{"compound": "Cu3AgCd2Si2S4Te4", "space_group": "C2", "method": "r²SCAN", "cell volume per atom [Å³ per atom]": 24.1}
{"compound": "ScGe3S6H3", "space_group": "R3m", "method": "r²SCAN", "cell volume per atom [Å³ per atom]": 25.0}
{"compound": "SiO2 (silica)", "space_group": "Ama2", "method": "rigid-ion Morse (force field)", "remark": "doubtful", "cell volume per atom [Å³ per atom]": 17.0, "lab value": "SiO2 (P3221): volume = 12.58 Å³/atom (298 K, diffraction)"}
{"compound": "MgHg5S2Te4", "space_group": "P3m1", "method": "PET-OMat-S (machine-learned potential)", "cell volume per atom [Å³ per atom]": 33.1}
{"compound": "NiAgPd2In2", "space_group": "P3m1", "system": "+1% biaxial strain in the (11-20) plane", "method": "HSE06", "cell volume per atom [Å³ per atom]": 16.4}
{"compound": "Rb3CrO4", "space_group": "I-42m", "method": "CHGNet 0.3.0 (machine-learned potential)", "cell volume per atom [Å³ per atom]": 21.6}
{"compound": "Co3Ni5", "space_group": "P4/mmm", "method": "LDA", "cell volume per atom [Å³ per atom]": 10.0}
{"compound": "MgPtGa", "space_group": "I4mm", "method": "SCAN+rVV10", "cell volume per atom [Å³ per atom]": 15.2}
{"compound": "CdHfF6", "space_group": "R-3", "system": "P = 6 GPa", "method": "PET-OMat-S+D3(BJ) (machine-learned potential)", "cell volume per atom [Å³ per atom]": 13.5}
{"compound": "AgNi2VS4", "space_group": "P-42m", "method": "PET-OMat-S (machine-learned potential)", "cell volume per atom [Å³ per atom]": 20.9}
{"compound": "Ruddlesden-Popper Sr2SnO4", "space_group": "I4/mmm", "system": "-3% uniaxial strain along [110]", "method": "HSE06", "cell volume per atom [Å³ per atom]": 14.6}
{"compound": "CrRuPd6", "space_group": "P4/mmm", "method": "PBEsol", "cell volume per atom [Å³ per atom]": 14.3}
{"compound": "Hf2Co6B", "space_group": "Fm-3m", "method": "MACE-MPA-0 (machine-learned potential)", "cell volume per atom [Å³ per atom]": 12.0}
{"compound": "ordered Zr0.5Ti0.5Ag4", "space_group": "C2/m", "method": "EAM (force field)", "cell volume per atom [Å³ per atom]": 17.8}
{"compound": "SbOI3", "space_group": "C2/m", "method": "rev-vdW-DF2", "cell volume per atom [Å³ per atom]": 31.6}
{"compound": "CoNiSi4", "space_group": "Pmmn", "system": "ε_biax = -1.5% in the (100) plane", "method": "GFN1-xTB (tight binding)", "remark": "doubtful: it relaxed to a cell whose proportions differ from the given one's by over 8%", "cell volume per atom [Å³ per atom]": 14.3}
{"compound": "Cs2BaCd2S4", "space_group": "C2/m", "method": "PBEsol", "cell volume per atom [Å³ per atom]": 31.1}
{"compound": "CdHg2Te3", "space_group": "Cmc21", "method": "PBEsol", "cell volume per atom [Å³ per atom]": 34.5}
{"compound": "LiBa4Bi3O12", "space_group": "Im-3m", "method": "SevenNet-0 (machine-learned potential)", "cell volume per atom [Å³ per atom]": 16.1}
{"compound": "BiTaO4 (bismuth tantalate)", "space_group": "Cmc21", "method": "r²SCAN", "cell volume per atom [Å³ per atom]": 13.9, "lab value": "BiTaO4 (Pnna): volume = 13.72 Å³/atom (diffraction)"}
{"compound": "RbCl2", "space_group": "I4/mmm", "system": "-1.5% biaxial strain in the (110) plane", "method": "PBEsol", "cell volume per atom [Å³ per atom]": 33.0}
{"compound": "HfTa2SiC4", "space_group": "P3m1", "method": "PET-OMAD-S (machine-learned potential)", "cell volume per atom [Å³ per atom]": 13.5}
{"compound": "Ti5Si3 (pentatitanium trisilicide)", "space_group": "P63/mcm", "method": "PET-MAD-S 1.6 (machine-learned potential)", "cell volume per atom [Å³ per atom]": 15.4, "lab value": "volume = 15.57 Å³/atom (diffraction)"}
{"compound": "V15Cr", "space_group": "Cmmm", "method": "PBEsol", "cell volume per atom [Å³ per atom]": 12.8}
{"compound": "PuPt2Si2", "space_group": "P4/nmm", "system": "ε_biax = +1.5% in the (001) plane", "method": "PBEsol", "remark": "not the ground state", "cell volume per atom [Å³ per atom]": 17.3}
{"compound": "Ga3AlBP5", "space_group": "R3m", "method": "GFN1-xTB (tight binding)", "cell volume per atom [Å³ per atom]": 20.2}
{"compound": "Sn2SiGe2", "space_group": "R3m", "method": "PBEsol", "cell volume per atom [Å³ per atom]": 26.7}
{"compound": "ordered AgGaS0.5Te1.5", "space_group": "Pm", "system": "P1 atomic arrangement with 50% mixed pairs", "method": "PBEsol", "cell volume per atom [Å³ per atom]": 27.9}
{"compound": "Na2CO3", "space_group": "P63/mmc", "method": "LDA", "cell volume per atom [Å³ per atom]": 11.5, "lab value": "Na2CO3 (C2/m): volume = 11.39 Å³/atom (110 K, diffraction)"}
{"compound": "MnSeO5", "space_group": "C2/c", "method": "PET-OMat-S (machine-learned potential)", "cell volume per atom [Å³ per atom]": 13.0}
{"compound": "ordered IrAl0.5Ga0.5", "space_group": "Fm-3m", "method": "HSE06", "cell volume per atom [Å³ per atom]": 13.6}
{"compound": "ordered Si0.2Ge0.8", "space_group": "R-3m", "method": "PBEsol", "cell volume per atom [Å³ per atom]": 22.2}